DFT results

When quartz (SiO<sub>2</sub>) (P3<sub>2</sub>21, trigonal) (ε_[11-20] = +2%, uniaxial) is calculated with GGA-PBEsol, the volume is 13.1 Å³ per atom. As measured, unstrained SiO2 (P3221) has a volume of 12.54 Å³/atom (diffraction).

We ran GGA-PBEsol on rhombohedral NaBiZr<sub>2</sub>O<sub>6</sub> (R3, rhombohedral) (+2% (10-10) biaxial strain) and found that its volume is 13.9 Å³ per atom.

When orthorhombic GaScBN<sub>3</sub> (Amm2, orthorhombic) is calculated with rVV10, the volume is 11.7 Å³ per atom.

When cubic HfO<sub>2</sub> (Fm-3m, cubic) is calculated with GGA-PBEsol, the volume is 10.7 Å³ per atom. Experiment gives it a volume of 11.15 Å³/atom (diffraction).

When Zn3Ge3P4F4 (Imm2) (at 1.5 GPa) is calculated with PET-OMAD-S (machine-learned potential), the volume is 16.6 Å³ per atom.

We ran SevenNet-0 (machine-learned potential) on hexagonal VCr<sub>2</sub>N<sub>3</sub> (P-6m2, hexagonal) and found that its volume is 8.5 Å³ per atom.

When cubic CdCoO<sub>3</sub> (Pm-3m, cubic) is calculated with SevenNet-l3i5 (machine-learned potential), the volume is 10.7 Å³ per atom.

When HfZrGeSiO8 (I-4) (+1.6% biaxial strain in the (001) plane) is calculated with GGA-PBE, the volume is 10.5 Å³ per atom.

We ran PET-OMat-S (machine-learned potential) on tetragonal NdMn<sub>2</sub>Si<sub>2</sub> (I4/mmm, tetragonal) and found that its volume is 16.5 Å³ per atom. In experiments on it, the volume is 16.73 Å³/atom (diffraction).

When orthorhombic Pb<sub>2</sub>ZrSnO<sub>6</sub> (Pmm2, orthorhombic) (+2.4% (010) biaxial strain) is calculated with GGA-PBEsol, the volume is 14.6 Å³ per atom.

We ran GGA-PBEsol on rock-salt ZrC and found that its volume is 12.7 Å³ per atom. As measured, it has a volume of 12.98 Å³/atom (298 K, diffraction).

We ran MACE-MPA-0 (machine-learned potential) on LaYTi2O6 (Fm-3m) and found that its volume is 12.1 Å³ per atom.